First-principles data

At the r2SCAN meta-GGA level, Y₃Si₂N₃O₄ (space group I4̄m2, No. 119) shows a D_calc of 5.661 g/cm3, a mean nearest-neighbour distance of 2.003 Å, a cell parameter a of 3.550 Å, a c lattice constant of 19.97 Å and an avg. 1NN shell distance (Y site) of 2.522 Å.

According to r2SCAN meta-GGA, stannite SnCoAg₂S₄ (remark: not the ground state) has a D_calc of 4.811 g/cm3, a mean nearest-neighbour distance of 2.376 Å, a cell parameter a of 5.461 Å, a c lattice constant of 12.07 Å and a mean bond length between the Ag site and its 4 nearest neighbours of 2.541 Å.

At the r2SCAN meta-GGA level, GaAl₃O₆ (space group Pc, No. 7) (+1% uniaxial deformation along [010]) shows a strain energy per atom of 1.056 meV atom⁻¹ and a tension-positive uniaxial stress of 3.911 GPa.

According to DFT-LDA, Cu2Au (space group Immm) (remark: doubtful: it includes the strain energy of another functional's geometry) has a formation energy of -0.02 eV/atom.

At the HSEsol level, B2 MnNi (+1.6% uniaxial deformation along [110]) shows a net spin moment of 2.50 μB per atom.

According to HSE06 hybrid DFT, NbMo (space group Fd3̄m, No. 227) has a calculated electronic band gap of 0.00 eV.

At the PET-OMat-S (machine-learned potential) level, Zn₃PtMg₂ (space group R3̄m, No. 166) shows an arithmetic mean of the Voigt and Reuss shear moduli of 52.14 GPa, an aggregate Young's modulus Y (VRH) of 131.0 GPa, an elastic constant C11 of 147.8 GPa, an elastic constant C12 of 53.95 GPa, an elastic constant C13 of 53.71 GPa and an elastic constant C33 of 191.7 GPa.

According to PET-MAD-S 1.6 (machine-learned potential), BiNa₂Cs (space group R3̄m, No. 166) has a bulk elastic modulus of 11 GPa.

According to HSE06 hybrid DFT, lithium hydrogen sulfide (space group Ama2, No. 40) has an average volume per atom of 15.8 Å^3/atom. When LiHS (Ama2) is measured, the volume is 15.90 Å³/atom (diffraction).

According to EV93, magnesium sulphide (space group R3m, No. 160) has an orientationally averaged electronic relative permittivity εr,∞ of 3.680, a zero-frequency electronic refractive index (directional average) of 1.919 and a double refraction (ne − no) of 0.013. When MgS (Fm-3m) is measured, the refractive index is 2.271 (at 589 nm, 298 K). When MgS (rock-salt, Fm-3m) is measured, the electronic permittivity is 5.11.

At the DD-RSH-CAM+SOC level, InSr₂SbO₆ (space group C2/m, No. 12) shows a calculated direct gap Eg,dir of 5.090 eV. Experiment gives InSr2SbO6 (P21/c) a band gap of 4.2 eV (powder, diffuse reflectance).

According to HSE03, Nb₈TiHf (space group Cmmm, No. 65) ((010)-plane biaxial strain: +3%) has an average volume per atom of 18.6 Å^3/atom.

At the PET-MAD-S 1.6 (machine-learned potential) level, Ga₂Ru₃W (space group P4/mmm, No. 123) shows an average volume per atom of 13.9 Å^3/atom.

At the HSE06 hybrid DFT level, Ga₂FeMn (space group Fm3̄m, No. 225) (at the lattice parameters of MnFeAl₂) shows a DOS near EF (about ±0.2 eV) of 0.298 states/eV per atom, a spin polarisation near the Fermi level of -25.78 % and a maximum local spin moment of 3.976 μ_B.

According to HSE06+BSE, orthorhombic tridymite (silicon dioxide) (space group C222₁, No. 20) ((100)-plane biaxial strain: +2%) has a lowest direct exciton binding energy of 1.396 eV and an index of refraction n at a wavelength of 589 nm accounting for electron-hole attraction of 1.523. In experiments on unstrained SiO2 (tridymite), the refractive index is 1.47 (average). In experiments on unstrained SiO2 (α-quartz, P3121), the exciton binding energy is 0.6 eV (single crystal, approximate, absorption edge minus first exciton peak).

According to SevenNet-0 (machine-learned potential), CuAg₂Pd₅ (space group I4/mmm, No. 139) has an arithmetic mean of the Voigt and Reuss shear moduli of 30.17 GPa, an aggregate Young's modulus Y (VRH) of 84.12 GPa, an elastic constant C11 of 174.7 GPa, an elastic constant C12 of 90.14 GPa, an elastic constant C13 of 128.4 GPa and an elastic constant C33 of 155.7 GPa.

At the r2SCAN meta-GGA level, Sr2CuGe (space group R3m) shows an ab-plane electron-phonon resistivity at 300 K of 32.72 μΩ·cm, a phonon-limited resistivity along the c axis at 300 K of 680.0 μΩ·cm, an electron-phonon coupling constant λ of 0.365 and an electron mean free path at 300 K of 5.965 nm.

According to SevenNet-0 (machine-learned potential), VTiC (space group R3̄m, No. 166) (remark: without LO-TO splitting) has a maximum zone-center phonon frequency (no LO-TO splitting) of 549 cm^-1.

At the LAK level, InPd₂Au (space group P4/mmm, No. 123) shows a calculated electronic band gap of 0.00 eV.

According to HSE06 hybrid DFT, RhPdCuAl (space group F-43m) has an average volume per atom of 13.2 Å^3/atom.

According to rVV10, Pb₄AtI₇ (space group Cm, No. 8) has an average volume per atom of 43.1 Å^3/atom.

According to MACE-MPA-0 (machine-learned potential), PtCuAl2 (space group P-6m2) has an average volume per atom of 14.6 Å^3/atom.

According to r²SCAN-L, B2 RuAl (space group Pm-3m) has an average volume per atom of 13.4 Å^3/atom. Measurements on RuAl (Pm-3m) find a volume of 13.39 Å³/atom (diffraction).

According to HSE06 hybrid DFT, Zn₄CdSe₄Te (space group R3m, No. 160) (under 1.5 GPa) has an average volume per atom of 24.7 Å^3/atom.